Computed values

Task: estimate the HSE06+D3 result for rhombohedral silver tantalate (space group R3c, rhombohedral).
Answer: ΔEf -2.06 eV/atom

Q: What does rVV10 give for Ag8GeS6 (space group Pna21) (remark: it relaxed far from the starting structure)?
A: The lattice parameter a is 15.416 Å, the lattice constant b is 7.561 Å and the c is 10.732 Å.
Measurements on it find a = 15.147, b = 7.469, c = 10.584 Å (powder X-ray diffraction, on the paper's own axes).

Task: estimate the LAK result for CrB-type yttrium monosilicide.
Answer: lattice parameter a 4.314 Å, lattice constant b 10.617 Å and c 3.850 Å
Experimentally, YSi (Cmcm) has a = 4.251, b = 10.526, c = 3.826 Å (on the paper's own axes).

Q: What does HSEsol give for FeB-type HfSi (space group Pnma)?
A: The lattice parameter a is 6.831 Å, the lattice constant b is 3.752 Å and the c is 5.197 Å.
Experimentally, it has a = 6.889, b = 3.772, c = 5.223 Å (diffraction, on the paper's own axes).

Task: estimate the PET-OMATPES (a learned potential that was trained on r²SCAN), at its own relaxed structure and not DFT's result for A15 Nb3Pb.
Answer: cell volume per atom 19.3 Å³ per atom
When it is measured, the volume is 18.30 Å³/atom (diffraction).

Q: What does r²SCAN+D4 give for half-Heusler MnIrSn?
A: The Mn spin moment is 3.89 μ_B.

Task: estimate the vdW-DF3-opt2 result for CePO4 (space group P21/c).
Answer: cell volume per atom 12.5 Å³ per atom
In experiments on CePO4 (P21/c), the volume is 12.37 Å³/atom (diffraction).

Task: estimate the LDA result for eta-TiNi3.
Answer: B0 237 GPa